Calculated properties

- Au4 Ge1 Sb4 Si1 in Amm2, No. 38: DFT-PBE theoretical bandgap energy 0.00 eV
- Be1 Hg1 Te4 Zn2 in I4̄2m, No. 121: DFT-PBE electron effective mass m* 0.08 m_0
- L10 FePd in P4/mmm, No. 123, no spin: DFT-PBEsol (remark: doubtful) ΔE relative to the FM-initialized calculation 723.2 meV per Fe atom
- K2 Nb1 O6 Ta1 in Pm, No. 6, -0.75% biaxial strain in the (001) plane: DFT-PBEsol minimum optical phonon frequency ω_min at the Γ point (imaginary modes negative) 17.00 1/cm
- Mo1 Zn3 in Pm3̄m, No. 221, on the lattice of TiZn3: DFT-r2SCAN Poisson's ratio (Voigt–Reuss–Hill average) 0.244, polycrystalline longitudinal sound velocity 5.255 km/s, transverse elastic wave velocity in the polycrystal 3.056 km/s, Θ_D (elastic) 413.1 K
- Ge5 S7 Se3 in P3m1, No. 156: PBE+D3(BJ) cell volume per atom 20.2 Å³/atom
- S4 Sn1 Ti1, free-standing 2D crystal, +4.8% biaxial strain in its plane: HSEsol theoretical direct gap E_g,dir 1.353 eV
- Se1 Te1 W1 in P3̄m1, No. 164: rVV10 elastic stiffness constant C33 53.51 GPa, elastic stiffness constant C44 14.91 GPa, Poisson's ratio (Voigt–Reuss–Hill average) 0.224
- alpha-Ge₃N₄, +1% biaxial strain in the (0001) plane: DFT (LDA) minimum optical phonon frequency ω_min at the Γ point (imaginary modes negative) 114.3 1/cm, mean electronic dielectric constant ε_∞ 5.104
- YRh5 in P6/mmm: SevenNet-0 (machine-learned potential) cell volume per atom 17.2 Å³/atom [measured: volume 16.38 Å³/atom (diffraction)]
- Cl2 Mn1 in C2/m, No. 12, -3.6% biaxial strain in the (001) plane, other dimensions held: DFT-HSE06 max. atomic spin moment m_s 4.468 μB
- Cu1 Mn3 O8 Y1 in P3m1, No. 156: PBE+U unit cell dimension a 5.847 Å, length of lattice vector c 5.087 Å
- AlBBi2 in R3m, at 3 GPa: DFT-PBEsol theoretical bandgap energy 0.00 eV
- Na2O in Pnma, +2% uniaxial strain along [100]: DFT-r2SCAN (remark: doubtful) direction-averaged hole mass m_h (harmonic mean) 2.046 m_0
- In1 Se1, free-standing 2D crystal, +0.75% biaxial strain in its plane: DFT-PBE CBM depth below vacuum 4.59 eV
- rock salt ScN, +3.6% biaxial strain in the (001) plane: PET-OMat-S+D3(BJ) (machine-learned potential) cell volume per atom 11.8 Å³/atom [measured: unstrained ScN (Fm-3m): volume 10.94 Å³/atom (diffraction)]